Compound & Space group & System & Theory & Remark & Result & measured \\
\hline
tetragonal ordered K$_2$Se$_{0.5}$S$_{0.5}$ & P4/mmm & - & PBEsol+D3 & doubtful: it includes the strain energy of another functional's geometry & ΔE$_{mix}$ vs. Fm$\bar{3}$m K$_2$Se and Fm$\bar{3}$m K$_2$S 3.106 meV atom⁻¹ & - \\
tetragonal ordered Cd$_{0.5}$Zn$_{0.5}$Se & P$\bar{4}$m2 & - & PBE0@PBE & - & calculated E$_{gap}$ 2.23 eV & Cd0.5Zn0.5Se (alloy, F-43m): band gap 2.1 eV (experimental value quoted from Adachi's 2009 compilation) \\
FeNbO4 & F222 & Mn substituting for Fe, 1 in 8 & DFT (PBE) & - & cell length a 5.459 angstrom; unit-cell edge length b 5.460 angstrom; c 10.11 angstrom; doped-site bond distance d$_{avg}$, averaged over the 6 nearest neighbours 2.038 angstrom; per-atom volume change ΔV/V$_0$ -0.007 % & - \\
trigonal NbSi$_3$C$_4$ & P3m1 & Al atom occupying a Si lattice site (site 2 of 3), 1 out of 12 & PET-OMat-S (machine-learned potential) & - & ΔE$_{sub}$ 0.41 eV & - \\